RS-DDH run on MgO2 (Pa-3), -1.5% biaxial strain in the (001) plane, other dimensions held finished: calculated bandgap = 8.3 eV [expt.: MgO2 (Pa-3): optical gap 4.41 eV (nanostructure, UV-Vis absorption)]
DFT-PBEsol run on monoclinic Cu2CdSiSTe3 (Cm) (remark: without LO-TO splitting) finished: highest optical phonon frequency at Γ = 428 cm-1